{"compound": "tetragonal LaCu2Sn2", "space_group": "P4/nmm", "experiment": "volume 20.94 Å³/atom (diffraction)", "method": "r²SCAN", "volume [Å³ per atom]": 21.5}
{"compound": "monoclinic La4MgMo2O12", "space_group": "C2/m", "method": "r²SCAN", "volume [Å³ per atom]": 14.6}
{"compound": "triclinic GeSiTe3", "space_group": "P-1", "method": "r²SCAN", "volume [Å³ per atom]": 37.7}
{"compound": "cubic Mo6ZnSi", "space_group": "Pm-3", "method": "r²SCAN", "volume [Å³ per atom]": 14.7}
{"compound": "Nb2Fe3Al", "space_group": "P63/mmc", "method": "r²SCAN", "volume [Å³ per atom]": 13.8}
{"compound": "tetragonal BaLa2O2", "space_group": "I4/mmm", "method": "r²SCAN", "volume [Å³ per atom]": 34.0}
{"compound": "chalcopyrite zinc silicon nitride", "method": "r²SCAN", "volume [Å³ per atom]": 10.2}
{"compound": "hexagonal CaHf3N4", "space_group": "P6_3/mmc", "method": "r²SCAN", "volume [Å³ per atom]": 12.2}
{"compound": "orthorhombic AlTi2O5", "space_group": "Cmcm", "method": "r2SCANh", "volume [Å³ per atom]": 10.8}
{"compound": "dolomite-type SrMg(CO3)2", "method": "r²SCAN", "volume [Å³ per atom]": 11.5}
{"compound": "Ti2WSi2", "space_group": "P4/mbm", "method": "r²SCAN", "volume [Å³ per atom]": 14.7}
{"compound": "orthorhombic TbBS3", "space_group": "Pna2_1", "experiment": "volume 19.09 Å³/atom (298 K, diffraction)", "method": "r²SCAN", "volume [Å³ per atom]": 19.3}
{"compound": "orthorhombic PdIn3Sn", "space_group": "C222_1", "system": "non-spin-polarized", "method": "r2SCAN+rVV10", "volume [Å³ per atom]": 24.1}
{"compound": "hexagonal SrAs2O6", "space_group": "P6_3/mcm", "method": "HSE06", "volume [Å³ per atom]": 12.4}
{"compound": "triclinic CsSb2S4", "space_group": "P-1", "method": "r2SCAN+rVV10", "volume [Å³ per atom]": 28.1}
{"compound": "cubic SrCu3Mn4O12", "space_group": "Im-3", "method": "r2SCAN+U", "volume [Å³ per atom]": 9.5}